Simulation summary

r²SCAN gives Pd$_{6}$B (space group Pmn2$_{1}$) an average volume per atom of 14.0 Å³/atom.
r²SCAN predicts that PrOsSi (space group I4$_{1}$md) has an average volume per atom of 21.3 Å³/atom.
GGA-PBEsol gives HfGe$_{3}$O$_{8}$ (space group P$\bar{3}$m1) an average volume per atom of 10.5 Å³/atom.
HSE gives Ac$_{2}$Te$_{3}$O$_{12}$ (space group C2/c) an average volume per atom of 16.4 Å³/atom.
HSEsol gives Mg$_{13}$AlTe$_{7}$Se$_{7}$ (space group R3) an average volume per atom of 29.1 Å³/atom.
r2SCAN+rVV10 gives Be$_{4}$PoSe$_{3}$ (space group Pm) an average volume per atom of 18.9 Å³/atom.
HSEsol gives AgCd$_{26}$Se$_{26}$At (space group Cm) an average volume per atom of 28.3 Å³/atom.
Experiment gives CuF2 (P21/c) a volume of 11.57 Å³/atom (diffraction). HSE06+D3 predicts that CuF$_{2}$ (space group Fmm2) has an average volume per atom of 12.1 Å³/atom.
r²SCAN gives Fe3CrN4 (space group P-4m2) an average volume per atom of 10.8 Å³/atom.
As measured, BaNbO3 (Pm-3m) has a volume of 13.18 Å³/atom (diffraction). r2SCAN+rVV10 gives BaNbO3 (space group Cmcm) an average volume per atom of 13.9 Å³/atom.
r²SCAN gives Ru$_{16}$Si$_{16}$H (space group I4/mmm) (non-spin-polarized) an average volume per atom of 12.1 Å³/atom.
r²SCAN gives NiZr$_{8}$As$_{4}$Te$_{8}$ (space group R3m) an average volume per atom of 26.6 Å³/atom.
r2SCAN+rVV10 gives Ra$_{2}$As (space group P$\bar{3}$m1) an average volume per atom of 57.1 Å³/atom.
Experiment gives MnO (Fm-3m) a volume of 10.96 Å³/atom (diffraction). r2SCAN+rVV10 predicts that rock-salt MnO (space group Fm$\bar{3}$m) has an average volume per atom of 10.6 Å³/atom.
r²SCAN predicts that LiLa$_{5}$Si$_{4}$ON$_{10}$ (space group P1) has an average volume per atom of 13.7 Å³/atom.
r²SCAN predicts that GdYGa$_{18}$B$_{4}$N$_{24}$ (space group P1) has an average volume per atom of 10.8 Å³/atom.